{"compound": "In4AuPd15", "space_group": "P4/mmm", "method": "r2SCAN meta-GGA", "average volume per atom [Å3/atom]": 16}
{"compound": "Rh6La2As3", "space_group": "P-62m", "method": "r2SCAN meta-GGA", "average volume per atom [Å3/atom]": 18}
{"compound": "ordered Mg0.5Zn0.5Ag", "space_group": "P4/mmm", "method": "r2SCAN meta-GGA", "average volume per atom [Å3/atom]": 17, "experiment": "Mg0.5Zn0.5Ag (Fm-3m): volume 16.78 Å³/atom (diffraction)"}
{"compound": "Zn3Pt2La", "space_group": "P6/mmm", "method": "r2SCAN meta-GGA", "average volume per atom [Å3/atom]": 18}